First-principles data

Within HSE06, orthorhombic Zn2NCl [Pna21, #33] is found to have a computed E_g of 3.51 eV. When it is measured, the band gap is 3.21 eV. Within HSE06@PBE, rhombohedral K2Sn2O3 [R-3m] is found to have a computed E_g of 1.89 eV. Within PBE, alpha-SnS(010) surface (8.0 Å thick layer) is found to have a computed E_g of 1.04 eV. Experiment gives bulk SnS (orthorhombic, Pnma) a band gap of 1.08 eV. tetragonal Li2GaPTe(110) surface [P4/mmm, #123] (7.6 Å thick layer) was studied in PBE, where its computed E_g equals 0.00 eV. An atomically thin sheet of monoclinic TiVP2Te6 [C2, #5] (1-layer) was studied in LDA, where its computed E_g equals 0.00 eV. Within r2SCAN, rhombohedral Al3GaSbAs3 [R3m, #160] is found to have a computed E_g of 0.96 eV. Within PBE+D3, tetragonal potassium silver chloride K2AgCl3 [I4/mmm, #139] is found to have a computed E_g of 2.39 eV. Within PBEsol, monoclinic SnSi2Ge3(010) surface [Cm, #8] (6.1 Å slab, dangling bonds saturated with H) is found to have a computed E_g of 1.34 eV. monoclinic ZrSnSi2SO7 [Cm, #8] was studied in PBE, where its computed E_g equals 1.67 eV. Within HSE06@PBE, the (11-20) surface of CdHgZnS3 [P3m1] (4.1 Å film) is found to have a computed E_g of 2.84 eV. Within PBE, orthorhombic Li2CdGeO4 [C2221, #20] is found to have a computed E_g of 2.45 eV. AlN [F-43m] was studied in PBEsol+D3(BJ), where its computed E_g equals 3.18 eV. Experiment gives it a band gap of 5.4 eV (zincblende, 0 K).